DFT results

We ran MACE-MPA-0+D3(BJ) (machine-learned potential) on the point defect V_Mo^{0} in trigonal WMoS2Te2 [P3m1] (24-atom simulation cell, with respect to the elemental phases) and found that its formation energy is 2.8 eV.
We ran GGA-PBE on the (010) orthorhombic ordered TaAs0.5P0.5 surface [Imm2] (5.1 Å thick film) and found that its surface energy is 2.6 J/m².
When the point defect O_i^{0} in pyrite-type germanium oxide (O-rich case, periodic cell with 24 atoms) is calculated with GGA-PBEsol, the formation energy is 4.6 eV.
We ran r²SCAN+D3(BJ) on monoclinic ordered SnS1.5Se0.5 [Cm] and found that its lattice constant a is 24.95 Å, its lattice constant b is 3.704 Å and its lattice constant c is 6.403 Å.
We ran GGA-PBE on the point defect Nb_Zr (site 1 of 2) in monoclinic HfZr2TiSi4 [Pm] (dopant: Nb, 12.5%) and found that its density of states within about 0.4 eV of the Fermi level is 0.355 states/eV per atom.
We ran PBE+D3(BJ) on an ultrathin sheet of monoclinic W3MoSTe7 [Pm] (1-layer) (remark: doubtful) and found that its work function is 4.4 eV.
When monoclinic Rb2Cs2Se3S3 [Cm] is calculated with GGA-PBE, the formation energy is -0.8 eV per atom.
We ran vdW-DF-cx on the point defect V_Hf^{0} in trigonal HfReSi [P31m] (27-atom supercell) and found that its density of states within about 0.4 eV of the Fermi level is 0.518 states/eV per atom.
We ran rev-vdW-DF2 on an ultrathin sheet of rhombohedral SrSbSe3 [R-3] (2-layer) and found that its electron affinity is 4.8 eV.
When the point defect Sn_Al in rhombohedral InAlS3 [R-3] (1 in every 6 substituted) is calculated with PET-OMat-S (machine-learned potential), the substitution energy is 2.1 eV.
We ran GGA-PBE on the (100) monoclinic Ti4CN surface [C2/m] (8.9 Å thick film) and found that its surface energy is 2.0 J/m².
We ran TPSS on Sb substituting for Si in β-MoSi2 [P6222] (1 in 18) (remark: doubtful: it includes the strain energy of another functional's geometry) and found that its substitution energy is 3.0 eV.
We ran SevenNet-l3i5 (machine-learned potential) on monoclinic Zn3AlGaO6 [Pm] and found that its volume is 11 Å³ per atom.
When the (11-20) hexagonal AgAl surface [P-6m2] (5.9 Å thick film) is calculated with GGA-PBEsol (remark: doubtful: it includes the strain energy of another functional's geometry), the surface energy is 1.0 J/m².
We ran PW91 on the (11-20) hexagonal InAu2Bi surface [P-6m2] (8.8 Å thick film) (remark: doubtful) and found that its density of states within about 0.2 eV of the Fermi level is 0.516 states/eV per atom.
We ran GGA-PBE on a neutral Ru-on-Ti antisite in TiNbRu2 [Fm-3m] (32-atom cell) (remark: doubtful) and found that its density of states within about 0.4 eV of the Fermi level is 0.791 states/eV per atom.
When the (11-20) surface plane of rhombohedral scandium orthoaluminate (ScAlO3) [R3c] (7.7 Å thick film) is calculated with r²SCAN+D3(BJ), the surface energy is 1.9 J/m².
We ran PET-MAD-S 1.6+D3(BJ) (machine-learned potential) on the point defect As_P in rhombohedral gallium(III) phosphide (GaP) [R-3m] (doped at 1 in 14, biaxially strained by +0.75% in the (0001) plane) and found that its substitution energy is 0.2 eV.
When a sheet of NiPS3 [C2/m] (1 layer) is calculated with PBE+D3(BJ) (remark: not the ground state), the density of states within about 0.2 eV of the Fermi level is 0.246 states/eV per atom, the spin polarisation near the Fermi level is -5.85 % and the largest spin moment on one atom is 1.210 μB.
When the point defect Pb_i^{0} in monoclinic SnPbSi4Ge6 [Pm] (24-atom simulation cell, with respect to the elemental phases) is calculated with r²SCAN (remark: doubtful: it includes the strain energy of another functional's geometry), the formation energy is 3.7 eV.
We ran GGA-PBEsol on the point defect N_C (site 1 of 6) in monoclinic HfTaC2 [Cm] (dopant: N, 16.7%) and found that its density of states within about 0.4 eV of the Fermi level is 0.274 states/eV per atom.
When monoclinic Si8Ge7S [Cm] (short dopant–dopant distance) is calculated with GGA-PBE (remark: doubtful: it includes the strain energy of another functional's geometry), the interaction energy of the pair (negative for attraction) is -0.848 eV.
We ran HSE06@PBE on the (100) orthorhombic ordered Ga0.5Al0.5N surface [Pmn2_1] (4.7 Å thick film) and found that its calculated smallest direct gap is 2.893 eV.
We ran PBE0@PBE on the point defect Al_Ga in rhombohedral InGaS3 [R32] (1 in every 6 substituted) and found that its calculated widest gap near the Fermi level is 1.998 eV. In the lab, undoped InGaS3 (P61) shows a band gap of 2.73 eV (imaging spectroscopic ellipsometry).
We ran PET-MAD-S 1.6 (machine-learned potential) on monoclinic Be4Zn6SeS3Te6 [Pm] and found that its volume is 23 Å³ per atom.
We ran GGA-PBE on the (001) cubic zirconium mononitride surface (13.8 Å thick film) and found that its mean distance to the nearest neighbour is 2.238 Å, its distance between the film's outermost nuclei is 11.58 Å and its shortest distance between two atoms is 2.142 Å.
We ran GGA-PBE on the point defect O_N in hexagonal molybdenum mononitride (MoN) [P6_3/mmc] (1 in every 16 substituted) and found that its density of states within about 0.4 eV of the Fermi level is 0.441 states/eV per atom.
When the point defect Cl_Se in antifluorite dilithium selenide [Fm-3m] (1 in every 16 substituted) is calculated with r²SCAN (remark: doubtful), the net spin moment of the cell is 0.075 μB and the largest spin moment on one atom is 0.001 μB.
When La2ScInO6 [P21/c] is calculated with GGA-PBEsol, the lowest optical phonon at the zone centre (negative if imaginary) is 81.13 cm⁻¹.
We ran revPBE on the (110) β-nickel monohydride surface (10.5 Å thick film) and found that its surface energy is 1.6 J/m².
When the (11-20) surface of ScAl3N4 [P3m1] (6.4 Å film) is calculated with r²SCAN, the ionization potential is 5.2 eV.
We ran LDA on a neutral Hf interstitial in Hf2ZrS4Se2 [C2/m] (27-atom cell) and found that its calculated widest gap near the Fermi level is 0.317 eV and its calculated gap between filled and empty levels is 0.000 eV.